Calculated properties

Formula  Symmetry  Case  expt.  Theory  Remark  Result
ZnSiN2  P3m1  -  -  DFT (PBE)  -  electron effective mass 0.22 mₑ
CdZn4O5  R3m  -  -  DFT (r2SCAN)  doubtful: it includes the strain energy of another functional's geometry  ΔHf -1.52 eV/atom
In2Ga3P2As3  No. 44  at a pressure of 4 GPa  -  DFT-LDA  -  hole effective mass (harmonic mean over directions) 0.101 mₑ
Ag2MgHgAs2S6  P1  +0.75% uniaxial strain along [100]  -  DFT (r2SCAN)  doubtful  hole effective mass (harmonic mean over directions) 1.155 mₑ
GaAs  -  -  volume 22.59 Å³/atom (diffraction)  TPSS  -  volume 23.3 Å3/atom
Ni2AuAg  Pmm2  -  -  WC  -  magnetization M 0.17 Bohr magnetons per atom
In5P2As3  No. 160  -  -  PET-MAD-S 1.6 (machine-learned potential)  -  volume 27.3 Å3/atom
γ-Mg2SiO4  -  -  volume 9.36 Å³/atom (diffraction)  MACE-MPA-0 (machine-learned potential)  -  volume 9.8 Å3/atom
TaNb2VO10  Pm  -  -  DFT (PBE)  -  shortest center-to-vertex distance in the Ta coordination polyhedron 1.844 Å; longest Ta–X distance (X = first-shell neighbor) 2.241 Å
HfTi3O8  No. 21  -  -  hybrid DFT (HSE06)  -  computed energy gap 3.83 eV
ZrWS4  P-6m2  +1% biaxial strain in the (0001) plane  -  PBE+D3(BJ)  doubtful: the average over energy may be far from the value at the Fermi level itself, and can even change the other way  DOS within ~0.2 eV of EF 0.200 states/eV per atom
Ge3Si5  P3m1  -3% biaxial strain in the (0001) plane  -  mBJ  -  computed minimum direct band gap 1.286 eV
D022 NbAl3  -  [001] axis strained uniaxially by +3.6%  unstrained NbAl3 (D022, I4/mmm): a = 3.844, c = 8.605 Å; unstrained NbAl3 (DO22, I4/mmm): density 4.5 g/cm³ (approximate)  DFT (PBEsol)  -  lattice parameter a 3.807 Å; unit-cell parameter c 8.875 Å; crystallographic density Dx 4.489 g/cm³; mean NN distance 2.692 Å; shortest center-to-vertex distance in the Nb coordination polyhedron 2.692 Å; longest Nb–X distance (X = first-shell neighbor) 2.923 Å
Nb2Zr2N3  No. 139  [110] axis strained uniaxially by +3.6%  -  PET-OMat-S (machine-learned potential)  -  energy relative to the unstrained structure 12.88 meV per atom; uniaxial stress σ (positive in tension) 9.095 GPa
orthorhombic Co2Si  -  -  -  DFT-LDA  -  magnetization M 0.05 Bohr magnetons per atom
Na2TaBiO6  No. 123  [100] axis strained uniaxially by +2%  -  DFT (PBEsol)  doubtful  DOS within ~0.2 eV of EF 0.168 states/eV per atom
Ta3Nb5N8  No. 156  (0001) in-plane biaxial strain of -0.8%  -  DFT (PBE)  -  DOS within ~0.4 eV of EF 0.101 states/eV per atom
GaAlNSb  No. 25  -  -  PET-OMat-S (machine-learned potential)  -  GH 25.12 GPa; E_Hill 66.97 GPa; Hill-averaged Poisson ratio 0.333; polycrystalline longitudinal sound velocity 4.442 km/s; polycrystalline transverse sound velocity 2.223 km/s; Debye temperature derived from elastic moduli 278.3 K
AuSbS2  No. 12  at a pressure of 1.5 GPa  -  PBE+D3  -  volume 20.8 Å3/atom
Ni3Cd3AlAs  No. 25  -  -  DFT (r2SCAN)  -  DOS within ~0.2 eV of EF 0.353 states/eV per atom
B2NP  P-6m2  on the lattice of B2NAs  -  rev-vdW-DF2  -  mean NN distance 1.766 Å; average P-site bond length (3 nearest neighbors) 1.766 Å
Pb2ZrTiO6  No. 99  -  PbZr0.5Ti0.5O3 (tetragonal perovskite, mainly c-axis oriented, slight rhombohedral content, P4mm): static permittivity 250 (film, along c, 300 K, LCR meter)  DFT (PBEsol)  -  low-frequency dielectric constant 129.4
D022 TaAl3  -  +2% axial strain along [001] at fixed cross-section  -  PET-OMat-S (machine-learned potential)  -  energy relative to the unstrained structure 4.997 meV per atom; uniaxial stress σ (positive in tension) 4.783 GPa
CaMg2  No. 194  -  -  DFT (PBEsol)  -  crystallographic density Dx 1.778 g/cm³; mean NN distance 3.225 Å